{"formula": "NiCu2Pt intermetallic", "sg": "P4/mmm", "case": "on the lattice of NiCu2In", "xc": "LDA", "magnetic moment [μB per atom]": 0.00}
{"formula": "Ti2ZnN MAX phase", "case": "-2.4% uniaxial strain along [1-100]", "xc": "MACE-MPA-0 (machine-learned potential)", "volume [Å³ per atom]": 13.3}
{"formula": "BAl2N3", "sg": "Cc", "case": "+1% biaxial strain in the (100) plane", "xc": "r2SCAN", "longest distance from N to its first shell of neighbours [Å]": 1.908, "strain normal to the (100) plane [%]": -0.330}
{"formula": "titanium tantalum carbide (TiTa2C3)", "sg": "C2/m", "xc": "optB88-vdW", "volume [Å³ per atom]": 10.8}
{"formula": "In6TeS5", "sg": "Cm", "xc": "rVV10", "remark": "doubtful: the gap is so narrow that the bands may be inverted", "hole mass (harmonic mean over directions) [m_e]": 0.122}
{"formula": "Ta2CrMn3 intermetallic", "sg": "R-3m", "xc": "vdW-DF2", "magnetic moment [μB per atom]": 0.47}
{"formula": "antiperovskite Ti3InN", "case": "+1% biaxial strain in the (001) plane", "xc": "vdW-DF3-opt1", "volume [Å³ per atom]": 14.4}
{"formula": "Li3PS4", "sg": "P-43m", "xc": "PBEsol", "remark": "without LO-TO splitting", "highest zone-center phonon [cm⁻¹]": 570}
{"formula": "molybdenum oxide (MoO2)", "sg": "Fm-3m", "xc": "HISS", "calculated band gap [eV]": 3.66}
{"formula": "LiSrBi intermetallic", "sg": "P6_3/mmc", "xc": "r2SCAN", "volume [Å³ per atom]": 29.6}
{"formula": "Sr2AlNbO6", "sg": "Fm-3m", "case": "+0.8% uniaxial strain along [110]", "xc": "r2SCAN", "remark": "without LO-TO splitting", "highest zone-center phonon [cm⁻¹]": 844}
{"formula": "calcium tin nitride (CaSnN2)", "sg": "I-42d", "xc": "LDA", "remark": "without LO-TO splitting", "highest zone-center phonon [cm⁻¹]": 656}
{"formula": "ordered LiBa0.5Sr0.5Sb", "sg": "P-4m2", "xc": "PBEsol", "volume [Å³ per atom]": 34.8}
{"formula": "chalcopyrite CuAlS2", "sg": "I-42d", "case": "+3% uniaxial strain along [001], other dimensions held", "xc": "r2SCAN+D3(BJ)", "energy relative to the unstrained cell [meV/atom]": 6.302, "uniaxial stress, positive in tension [GPa]": 3.676}
{"formula": "VCo3Al2 intermetallic", "sg": "P4/mmm", "case": "-1.2% uniaxial strain along [001]", "xc": "PET-OMat-S (machine-learned potential)", "remark": "without LO-TO splitting", "highest zone-center phonon [cm⁻¹]": 363}
{"formula": "As2Te3", "sg": "Pnma", "xc": "PET-OMat-S+D3(BJ) (machine-learned potential)", "remark": "without LO-TO splitting", "highest zone-center phonon [cm⁻¹]": 205, "expt.": "As2Te3 (alpha, monoclinic, C2/m): highest zone-centre phonon 200 cm⁻¹ (powder, 300 K, Raman spectroscopy)"}